{"compound": "arsenolamprite (As)", "system": "sheet, 2 layers", "method": "optB88-vdW", "ionization energy [eV]": 4.73}
{"compound": "SiGeO4", "space_group": "P1", "system": "neutral O vacancy (site 8 of 8), 24-atom cell", "method": "GGA-PBEsol", "mean outward shift of the defect site's first shell of neighbours [Å]": -0.227}
{"compound": "cubic NbLi3S4", "space_group": "P-43m", "system": "Cu-on-Li substitution, 1 in 12", "method": "HSE", "calculated widest gap near the Fermi level [eV]": 3.357, "calculated gap between filled and empty levels [eV]": 3.357}
{"compound": "tetragonal Ni2PtCo2Fe5", "space_group": "P4mm", "system": "Au-on-Fe substitution (next to 4 Co, 4 Fe and 4 Ni), 20% Au", "method": "r²SCAN", "remark": "doubtful: it relaxed to a cell whose proportions differ from the given one's by over 8%", "density of states within about 0.4 eV of the Fermi level [states/eV per atom]": 0.617, "spin polarisation near the Fermi level [%]": -57.45, "net spin moment of the cell [μB]": 17.79, "largest spin moment on one atom [μB]": 3.265}
{"compound": "monoclinic TaAlO4", "space_group": "C2/m", "system": "(100) slab, 17.4 Å film", "method": "GGA-PBEsol", "ionization energy [eV]": 7.62}
{"compound": "orthorhombic BiNbAg4Na2Te8", "space_group": "Amm2", "method": "r²SCAN", "remark": "doubtful: it includes the strain energy of another functional's geometry", "energy of formation [eV/atom]": -0.28}
{"compound": "monoclinic Bi2Sb2As3Br3", "space_group": "Cm", "system": "sheet, 2 layers", "method": "LDA", "density of states within about 0.2 eV of the Fermi level [states/eV per atom]": 0.240}
{"compound": "tetragonal HfSiO4", "space_group": "I41md", "experiment": "HfSiO4 (I41/amd): volume 10.73 Å³/atom (diffraction)", "method": "r²SCAN", "volume [Å³/atom]": 10.1}
{"compound": "monoclinic TiZrPb2O6", "space_group": "Pm", "system": "neutral O vacancy (next to 2 Ti), 30-atom cell", "method": "GGA-PBEsol", "mean outward shift of the defect site's first shell of neighbours [Å]": 0.194, "largest shift of a host atom [Å]": 0.235}
{"compound": "tetragonal InCr2", "space_group": "I4/mmm", "system": "(110) slab, 8.5 Å film", "method": "GGA-PBEsol", "surface energy [J/m2]": 1.61}
{"compound": "hexagonal ordered W0.5Mo0.5Se2", "space_group": "P-6m2", "system": "neutral Se vacancy (next to 3 Mo), 24-atom cell, from the pure elements", "method": "SevenNet-0+D3(BJ) (machine-learned potential)", "defect formation energy [eV]": 2.98}
{"compound": "Fe2GeO4", "space_group": "Fd-3m", "experiment": "volume 10.63 Å³/atom (diffraction)", "method": "LDA", "volume [Å³/atom]": 10.1}
{"compound": "Al2CuAg2", "system": "(001) film, about 9 Å thick ({110} on the underlying tetragonal axes), with Ni for the outermost Ag", "method": "LDA (VWN)", "density of states within about 0.2 eV of the Fermi level [states/eV per atom]": 0.361}
{"compound": "monoclinic SbGaSe2Te", "space_group": "C2/m", "system": "sheet, 1 layer", "method": "PBE+D3(BJ)", "density of states within about 0.2 eV of the Fermi level [states/eV per atom]": 0.313}
{"compound": "GaSe", "system": "As-on-Se substitution in a sheet, 12.5% As", "method": "GGA-PBE", "remark": "doubtful", "ionization energy [eV]": 5.47}
{"compound": "AgInSe2", "space_group": "P3m1", "method": "LDA", "density of states within about 0.2 eV of the Fermi level [states/eV per atom]": 0.187, "shear modulus (Hill average) [GPa]": 10.78, "Young's modulus (Hill average) [GPa]": 30.42, "elastic constant C11 [GPa]": 73.69, "elastic constant C12 [GPa]": 56.23, "elastic constant C13 [GPa]": 42.00}
{"compound": "GaBPAs", "space_group": "P3m1", "system": "neutral As-on-B antisite, 36-atom cell", "method": "GGA-PBEsol", "density of states within about 0.4 eV of the Fermi level [states/eV per atom]": 0.144}
{"compound": "tetragonal ordered Sn0.6Ge0.4", "space_group": "P4/mbm", "system": "(100) slab, 12.0 Å film", "method": "GGA-PBE", "work function [eV]": 4.10}
{"compound": "orthorhombic PbGeCl4", "space_group": "Pmn21", "method": "GGA-PBEsol", "remark": "doubtful: it includes the strain energy of another functional's geometry", "energy of formation [eV/atom]": -0.97}
{"compound": "trigonal Cd2HgS2Se", "space_group": "P3m1", "method": "GGA-PBEsol", "lattice constant a [Å]": 4.192, "lattice constant c [Å]": 10.26}
{"compound": "trigonal TiZrHfSe6", "space_group": "P312", "system": "sheet, 1 layer", "method": "LDA", "work function [eV]": 5.51}
{"compound": "FeSe", "space_group": "P4/nmm", "system": "sheet, 3 layers", "method": "rev-vdW-DF2", "remark": "doubtful", "cleavage energy [J/m2]": 0.39}
{"compound": "Cd2SnO4", "space_group": "Pbam", "system": "(010) surface, 14.9 Å film", "method": "GGA-PBEsol", "mean distance to the nearest neighbour [Å]": 2.115, "distance between the film's outermost nuclei [Å]": 13.63, "shortest distance between two atoms [Å]": 2.050}
{"compound": "cubic LiNaSe", "space_group": "F-43m", "system": "(110) slab, 13.8 Å film", "method": "SCAN", "remark": "doubtful: the cells may differ in a second way, such as a distortion that only some of them made, so their differences needn't come from the stated change", "ionization energy [eV]": 4.64}